Calculated properties

r2SCAN meta-GGA gives Sn3SeTe2 (P-3m1) a cell parameter a of 4.427 angstrom, a c of 10.80 angstrom, a density of 6.254 g/cm³ and an average nearest-neighbor distance of 3.105 angstrom.
r2SCAN meta-GGA gives CV2 (P-3m1) (+2.25% biaxial strain in the (0001) plane, other dimensions held) (remark: without LO-TO splitting) a highest optical phonon frequency at Γ of 647 cm-1.
DFT (PBE) gives AlCu (P4/mmm) an atomic volume of 13.5 A^3/atom. In experiments on AlCu (C2/m), the volume is 14.03 Å³/atom (diffraction).
DFT (PBEsol) predicts that CdHgZn2S4 (P3m1) (+1% biaxial strain in the (10-10) plane) has an E(ε) − E(0) of 1.473 meV/atom and a mean in-plane stress σ∥ (positive = tensile) of 1.066 GPa.
DFT-LDA predicts that Mo2VReS8 (P-6m2) has a density of electronic states g(E) within roughly 0.4 eV on either side of the Fermi level of 0.435 states/eV per atom, a max. atomic spin moment ms of 0.000 μB and a spin polarisation in the vicinity of the Fermi level of 0.58 %.
PET-OMat-S (machine-learned potential) predicts that Ti2TaNbW4 (P2/m) (-0.75% uniaxial strain along [100]) has an E(ε) − E(0) of 0.448 meV/atom and a uniaxial stress (+ tensile, − compressive) of -1.175 GPa.
MACE-MPA-0+D3(BJ) (machine-learned potential) gives sphalerite-type CdTe (-1% uniaxial strain along [111]) an atomic volume of 35.0 A^3/atom. As measured, unstrained CdTe (F-43m) has a volume of 34.01 Å³/atom (diffraction).
DFT (PBE) predicts that V3Mn (Cmmm) has a longest Mn bond length in the first coordination shell of 2.926 angstrom.
GFN1-xTB (tight binding) predicts that alpha-Si3N4 (-1.5% biaxial strain in the (10-10) plane) has an atomic volume of 11.2 A^3/atom. When unstrained Si3N4 (P31c) is measured, the volume is 10.49 Å³/atom (diffraction).
rVV10 gives Co2NiIn (I4/mmm) (+1.2% biaxial strain in the (001) plane) a magnetic moment of 0.77 μ_B/atom.
EAM (force field) gives D0a Cu3Al (+1% biaxial strain in the (010) plane) an E(ε) − E(0) of 1.748 meV/atom and a mean in-plane stress σ∥ (positive = tensile) of 2.288 GPa.
DFT-LDA gives InFe3O6 (R3) a hole conductivity effective mass (directional harmonic mean) of 1.773 m_0 and a max. atomic spin moment ms of 3.943 μB.
DFT (PBEsol) gives Ti3Mo3C4Si2 (P-3m1) (remark: doubtful: it includes the strain energy of another functional's geometry) an E_f of -0.57 eV per atom.
DFT (PBE) predicts that fcc Rh (at 3 GPa) has a density of electronic states g(E) within roughly 0.2 eV on either side of the Fermi level of 1.261 states/eV per atom and a mean magnitude of the group velocity on the Fermi surface of 6.259 10⁵ m/s.
DFT (PBE) gives NbVN2 (P3m1) (+2% uniaxial strain along [1-100]) a mean magnitude of the group velocity on the Fermi surface of 2.622 10⁵ m/s, an E(ε) − E(0) of 1.711 meV/atom and a uniaxial stress (+ tensile, − compressive) of 2.592 GPa.
DFT (PBE) predicts that Mo2F5 (C2/c) (remark: not the ground state; doubtful: the run may have ended in a false, metastable or unconverged electronic or spin state) has a max. atomic spin moment ms of 2.035 μB.
DFT-LDA gives Al4TeSeS2 (P3m1) a calculated Eg (direct) of 1.168 eV.
r2SCAN meta-GGA predicts that HfPb (Pm-3m) has an atomic volume of 23.2 A^3/atom.
PET-OMAD-S (machine-learned potential) gives MgZn3Se4 (P3m1) (+1.5% biaxial strain in the (0001) plane) an atomic volume of 23.7 A^3/atom.
revPBE gives zinc-blende GaAs (+3% biaxial strain in the (001) plane) a lowest optical phonon frequency at Γ (imaginary shown as negative) of 239.6 cm-1.
RPBE gives In3AlP4 (Pmmm) a density of electronic states g(E) within roughly 0.2 eV on either side of the Fermi level of 0.334 states/eV per atom.
MACE-MPA-0 (machine-learned potential) gives AuPdIn (P63/mmc) an atomic volume of 18.3 A^3/atom.
DFT (PBEsol) predicts that B2 MnRh has an E_f of -0.06 eV per atom.
HSE06 hybrid DFT predicts that B2NP (Pmm2) has a calculated Eg (direct) of 1.878 eV.